Mn3Cu2Zn3 (Immm) / r2SCAN meta-GGA / density 7.459 g/cm^3 / nearest-neighbor distance averaged over all atoms 2.590 Å / a 3.736 Å / lattice parameter b 3.898 Å / c-axis lattice parameter 14.92 Å / Mn-site bond length averaged over the 14 nearest neighbours 2.833 Å
PtSn₄ (No. 68), -0.5% uniaxial strain along [100] / DFT (PBEsol) / V/N 23.4 A^3/atom; vs observed: unstrained PtSn4 (Ccce): volume 23.39 Å³/atom (diffraction)